3C-SiC, neutral V_C, 54-atom host supercell, C-rich regime / PBE+D3(BJ) (remark: doubtful: it includes the strain energy of another functional's geometry) / formation enthalpy: 4.6 eV
HfZrS4 (P2/m), sheet, 1 layer / r²SCAN / electron affinity χ: 5.3 eV
CdI2-type HfSe2, free-standing 2D crystal, 3-layer stack / HSE06 / calculated energy band gap: 1.0 eV [measured: HfSe2 (P-3m1): band gap 1.13 eV (n-type)]
cubic Pd(111) surface (#225), film thickness 13.7 Å / optB88-vdW / WF: 5.6 eV [measured: work function 5.16 eV (single crystal, (111) face)]
cubic GaP / HSEsol / calculated energy band gap: 2.2 eV [measured: band gap 2.25 eV (zincblende, 300 K)]
trigonal InGa2Bi3 (#156), neutral V_Bi (next to 1 Ga and 3 In), 24-atom supercell, elemental reference states / revPBE (remark: doubtful: it includes the strain energy of another functional's geometry) / formation enthalpy: 1.0 eV
monoclinic ZrTaNbMo3C6 (#6) / rSCAN / calculated energy band gap: 0.0 eV
cubic MgAl(001) surface (#227), film thickness 4.2 Å / PBEsol / mean nearest-neighbour distance: 2.748 Å / vertical distance between the film's topmost and bottommost nuclei: 2.451 Å / minimum interatomic distance: 2.667 Å
tetragonal SrSnP(001) surface (#129), film thickness 8.9 Å / r²SCAN (remark: doubtful) / WF: 4.6 eV
trigonal MgZn2S3(11-20) surface (#156), film thickness 7.7 Å / PBEsol / calculated lowest direct bandgap: 2.678 eV
tetragonal Mg8SnSi2Ge (#139) / PBE / mean atomic volume: 23 A^3/atom
HfGeTe4 (Cmc21), (110) surface, 11.5 Å film / PBE / electron affinity χ: 4.2 eV
monoclinic ZrSnS4 (#10), As_S (next to 1 Sn and 2 Zr), 1 of 16 replaced / LDA (remark: doubtful: it includes the strain energy of another functional's geometry) / ΔE_sub: 2.1 eV
tetragonal HfZrGe2O8 (#82), Al_Ge (site 2 of 2), 1 of 4 replaced / WC / calculated widest band gap in the vicinity of the Fermi level: 3.723 eV / calculated energy separation between the highest filled and lowest empty states: 0.000 eV
monoclinic CdSnSi2O6 (#15), neutral Si_Cd, 40-atom supercell, elemental reference states / MACE-MPA-0 (machine-learned potential) / formation enthalpy: 0.4 eV
monoclinic Ag4Al3InTe8 (#5) / PBE / electron band mass: 0.09 m₀
tetragonal Na4MgTe2Cl2(100) surface (#139), film thickness 5.9 Å / HSEsol / calculated lowest direct bandgap: 2.951 eV
chalcopyrite AgGaSe2(110) surface, film thickness 4.3 Å / PBEsol+D3(BJ) / calculated lowest direct bandgap: 2.338 eV [measured: bulk AgGaSe2 (I-42d): band gap 1.83 eV]
MnBi2Se2Te2 (P1), neutral Te interstitial, 28-atom cell / rVV10 / largest host-atom relaxation distance: 3.413 Å
Sn3Se4S2 (P-1), sheet, 1 layer / PBE+D3(BJ) / hole eff. mass (directional harmonic avg.): 0.417 m₀
tetragonal Sr2MgWO6(100) surface, film thickness 11.0 Å / PBEsol / calculated energy band gap: 1.8 eV [measured: bulk Sr2MgWO6 (I4/m): band gap 3.6 eV (powder, diffuse reflectance)]
SnGeSb4Se4Te4 (Cm) / HSE06 (remark: doubtful: the gap is so narrow that the bands may be crossed or inverted) / calculated energy band gap: 0.1 eV
rhombohedral InGaS2 (#160) / PBE+D3(BJ) / E_form: -0.6 eV atom⁻¹
zinc-blende GaAs(110) surface, film thickness 18.3 Å / HSE06@PBE / calculated lowest direct bandgap: 1.199 eV [measured: bulk GaAs (F-43m): band gap 1.4 eV (300 K)]
WMoTe4 (P-6m2), In substituting for Mo, 1 in 4 / rev-vdW-DF2 / a-axis lattice constant: 3.551 Å / lattice parameter c: 14.53 Å / average of the 6 shortest interatomic distances from the doping site: 2.970 Å / lattice volume change on a per-atom basis: 4.036 %
AlB2-type VB2 (#191), neutral v_B, supercell of 24 atoms / SCAN / average DOS within approximately ±0.4 eV of the Fermi level: 0.358 states/eV per atom
monoclinic ZrTiN2 (#12) / PBE / average DOS within approximately ±0.4 eV of the Fermi level: 0.402 states/eV per atom
WSSe, Bi substituting for Se in a sheet, 8.33% Bi / GFN1-xTB (tight binding) / calculated widest band gap in the vicinity of the Fermi level: 1.541 eV / calculated energy separation between the highest filled and lowest empty states: 0.000 eV
orthorhombic CoRuNi3Si10 (#44) / SCAN / average DOS within approximately ±0.4 eV of the Fermi level: 0.210 states/eV per atom
monoclinic TaWMoAs2P (#8) / PBEsol / average DOS within approximately ±0.4 eV of the Fermi level: 0.442 states/eV per atom
TiAl4, (100)-oriented film, ≈11-Å-thick layer, film plane {210} in the underlying cubic frame, outermost Al exchanged for Ag / AM05 / calculated energy band gap: 0.0 eV
awaruite (Ni3Fe), (111)-oriented surface, film thickness 4.1 Å / PBE / surface formation energy: 2.0 J m-2